Calculated properties

## natrite (Na2CO3), +1.5% biaxial strain parallel to (001)
PBEsol results
mean atomic volume: 11.6 Å³ per atom
experiment: unstrained Na2CO3 (C2/m): volume = 11.56 Å³/atom (295 K, diffraction)

## Pb2ZrTiO6 (P4mm), +0.5% biaxial strain parallel to (001)
LDA results
mean atomic volume: 13.1 Å³ per atom

## hexagonal La2O2S, -1.2% uniaxial deformation along [0001]
PBEsol results
mean atomic volume: 19.1 Å³ per atom
experiment: unstrained La2O2S (P-3m1): volume = 19.70 Å³/atom (diffraction)

## chalcopyrite CuGaSe2, -1.5% biaxial strain parallel to (001)
PET-OMAD-S+D3(BJ) (machine-learned potential) results
mean atomic volume: 20.6 Å³ per atom
experiment: unstrained CuGaSe2 (I-42d): volume = 21.76 Å³/atom (293 K, diffraction)

## AgNiAl2 (Pmm2), pressurized to 16 GPa
PBEsol results
mean atomic volume: 12.8 Å³ per atom

## Cu2InGaSe4 (I-42m), +2.25% uniaxial deformation along [001]
AM05 results
mean atomic volume: 23.7 Å³ per atom

## ordered Hf0.6Zr0.4N (R-3m), -3% uniaxial deformation along [010]
PET-OMat-S (machine-learned potential) results
mean atomic volume: 11.7 Å³ per atom

## LaZnPO (P4/nmm), -0.5% biaxial strain parallel to (100)
PET-OMAD-S (machine-learned potential) results
mean atomic volume: 17.4 Å³ per atom

## InGa3Se2S2 (P3m1), -0.75% biaxial strain parallel to (0001)
MACE-MPA-0+D3(BJ) (machine-learned potential) results
mean atomic volume: 24.4 Å³ per atom

## Mn3PdCu2Al6 (P2/m), pressurized to 4.5 GPa
PBE results
mean atomic volume: 13.0 Å³ per atom

## cubic CdTe, -1% biaxial strain parallel to (001)
PW91 results
mean atomic volume: 36.4 Å³ per atom
experiment: unstrained CdTe (F-43m): volume = 34.01 Å³/atom (diffraction)

## CoAs (Pnma)
r2SCAN results
mean atomic volume: 13.1 Å³ per atom
experiment: volume = 13.52 Å³/atom (diffraction)

## Al3P2As (P3m1), -1.6% biaxial strain parallel to (0001)
GFN1-xTB (tight binding) results
mean atomic volume: 21.0 Å³ per atom

## Cd2HfGeO6 (R3)
PBEsol results
mean atomic volume: 11.5 Å³ per atom

## ZrMoGeSi3 (Amm2), -2.25% uniaxial deformation along [100]
PET-OMAD-S (machine-learned potential) results
mean atomic volume: 14.8 Å³ per atom

## SrTi2HfO6 (R32)
MACE-MPA-0 (machine-learned potential) results
mean atomic volume: 11.8 Å³ per atom